We ran DFT-r2SCAN on a freestanding sheet of HfZrSiGeTe8 (ε_xx = +2%, other strain components zero, x ∥ shortest lattice vector) (remark: doubtful) and found that its EA is 4.0 eV.
When orthorhombic Fe-Pd-Pt-Ni compound Fe2PdPt3Ni2 (space group Pmmm) is calculated with PW91, the total magnetic moment per atom is 1.2 μB/atom.
We ran PW91 on monoclinic HgIn2As2Br2 (space group C2) and found that its average electron effective mass is 0.23 m_e.
When AlB2N2As (space group Cm) (on the lattice of AlB2N2P) is calculated with DFT-HSE06, the calculated smallest valence-to-conduction band gap at the same k-point is 2.115 eV.
When a freestanding sheet of Mo3Se5S is calculated with DFT-HSE06 (remark: doubtful), the EA is 4.0 eV.
When tetragonal Ca5Ge3H (space group I4/mcm) (shear strain of +6.75% between the [100] and [001] directions) is calculated with PET-OMat-S (machine-learned potential), the E_strain is 11.24 meV/atom and the shear stress component is 2.198 GPa.
We ran DFT-PBEsol on tetragonal cerium niobium vanadium oxide (Ce2NbVO8) (space group I-4) and found that its ΔH_f is -3.0 eV atom⁻¹.
When cubic Ge2ZrTiO6 (space group Fm-3m) is calculated with SCAN (remark: doubtful), the directionally averaged hole effective mass (harmonic mean) is 1.591 m_e.
When tetragonal Hf2SnSiO8 (space group I-4m2) is calculated with MACE-MPA-0+D3(BJ) (machine-learned potential), the C44 is 36.59 GPa, the Poisson's ratio from the Hill-averaged bulk and shear moduli is 0.372, the polycrystalline longitudinal sound velocity is 6.261 km s⁻¹, the S-wave velocity of the polycrystalline material is 2.829 km s⁻¹ and the Θ_D (elastic) is 413.6 K.
We ran PBE+D3(BJ) on trigonal Mo2S3Te (space group P3m1) (-3% isotropic strain within the (0001) plane) and found that its mean atomic volume is 18 A^3/atom.
When HgPbSe2 (space group P3m1) is calculated with PET-MAD-S 1.6 (machine-learned potential), the ΔH_f is -0.3 eV atom⁻¹.
We ran DFT-PBE on Fe2Co3Pt (space group Cmmm) (-1% biaxial strain in the (001) plane) and found that its cell parameter a is 4.128 Å, its lattice constant b is 12.26 Å, its unit-cell parameter c is 2.887 Å, its ρ is 10.99 g/cm3, its average distance from each atom to its closest neighbor is 2.447 Å and its minimum first-shell distance around Co is 2.423 Å.
When monoclinic scandium indium nitride (Sc5InN6) (space group P2/m) is calculated with DFT-PBEsol, the mean atomic volume is 11 A^3/atom.
We ran PBE+D3(BJ) on NaCl-type LaP (+3% isotropic strain within the (001) plane) and found that its mean atomic volume is 28 A^3/atom. Experiment gives unstrained LaP (Fm-3m) a volume of 27.18 Å³/atom (diffraction).
When hexagonal AlBN2 (space group P-6m2) is calculated with DFT-r2SCAN, the calculated band gap is 2.9 eV.
We ran DFT (LDA) on Se (space group P3121) (+1.5% uniaxial strain along [0001]) (remark: doubtful: the gap is so narrow that the bands may be inverted) and found that its directionally averaged hole effective mass (harmonic mean) is 0.165 m_e. Experimentally, unstrained Se (trigonal, P3121) has a hole mass of 1.4 m_e (density-of-states).
When cubic indium fluoride (InF3) (space group Pm-3m) (-1.2% isotropic strain within the (001) plane) is calculated with DFT-r2SCAN, the calculated smallest valence-to-conduction band gap at the same k-point is 5.499 eV. Experimentally, unstrained InF3 (R-3c) has a band gap of 8.2 eV.
We ran TPSS on orthorhombic tungsten titanium oxide (WTiO4) (space group Cmmm) (-0.5% isotropic strain within the (100) plane) and found that its mean density of states in a window of roughly ±0.2 eV centred on E_F is 0.581 states/eV per atom.
When tetragonal calcium lanthanum sulfide (CaLa2S4) (space group I-42d) (+1% isotropic strain within the (001) plane) is calculated with vdW-DF2, the average electron effective mass is 0.63 m_e.
We ran PBE+U on hexagonal cesium iron fluoride (Cs3Fe2F9) (space group P63/mmc) and found that its maximum local spin moment is 4.390 μB.
When hexagonal NiS (+2.4% isotropic strain within the (0001) plane) is calculated with DFT-PBEsol, the cell parameter a is 3.487 Å, the unit-cell parameter c is 4.971 Å, the ρ is 5.757 g/cm3, the average distance from each atom to its closest neighbor is 2.366 Å, the minimum first-shell distance around Ni is 2.366 Å and the distance from Ni to its farthest first-shell neighbor is 2.485 Å. As measured, unstrained NiS (NiAs type, P63/mmc) has a density of 5.5 g/cm³. As measured, unstrained NiS (hexagonal, P63/mmc) has a = 9.616 Å.
We ran DFT-PBE on tetragonal TiRh (+1.2% isotropic strain within the (001) plane) (remark: doubtful) and found that its E_strain is 2.576 meV/atom.
We ran DFT-PBE on cubic palladium selenide (PdSe2) (space group Pa-3) and found that its cell parameter a is 6.268 Å, its ρ is 7.131 g/cm3 and its average distance from each atom to its closest neighbor is 2.501 Å. Experiment gives PdSe2 (distorted pyrite-type orthorhombic, Pbca) a density of 6.77 g/cm³.
When orthorhombic potassium aluminum zirconium oxide (KAlZr2O6) (space group Amm2) is calculated with DFT-PBE, the ρ is 3.071 g/cm3, the average distance from each atom to its closest neighbor is 1.978 Å, the cell parameter a is 7.311 Å, the lattice constant b is 5.727 Å, the unit-cell parameter c is 8.898 Å and the mean distance between the Al site and its first-shell neighbors is 1.838 Å.
We ran DFT-PBEsol on orthorhombic nickel boride (Ni3B) (space group Pnma) (at 6 GPa) and found that its mean density of states in a window of roughly ±0.4 eV centred on E_F is 0.855 states/eV per atom.
We ran HSEsol on orthorhombic TiSi2O6 (space group C222) and found that its calculated band gap is 5.8 eV.
We ran DFT-r2SCAN on trigonal strontium barium fluoride (SrBa2F6) (space group P-3m1) (remark: without LO-TO splitting) and found that its maximum zone-center phonon frequency (no LO-TO splitting) is 324 cm^-1.
We ran BLYP on rhombohedral BaHgF2Cl2 (space group R-3m) and found that its ΔH_f is -1.9 eV atom⁻¹.
When hexagonal yttrium cadmium aluminum sulfide (Y3CdAlS7) (space group P63) is calculated with PET-MAD-S 1.6 (machine-learned potential), the compression modulus is 58 GPa.
We ran DFT-PBEsol on Co3Cu3Sb2 (space group P4mm) (remark: doubtful) and found that its total magnetic moment per atom is 0.4 μB/atom.
When cubic Ge3As4 (space group P-43m) is calculated with DFT (LDA), the G_VRH is 30.51 GPa, the Young's modulus (Voigt–Reuss–Hill average) is 77.48 GPa, the C11 is 88.27 GPa, the C12 is 39.93 GPa, the C44 is 35.65 GPa and the Poisson's ratio from the Hill-averaged bulk and shear moduli is 0.270.
When CdI2-type MgI2 (space group P-3m1) (+2% biaxial strain in the (0001) plane, other dimensions held) is calculated with CHGNet 0.3.0+D3(BJ) (machine-learned potential), the E_strain is 3.222 meV/atom and the direction-averaged in-plane stress σ_ip (positive for tension) is 0.780 GPa.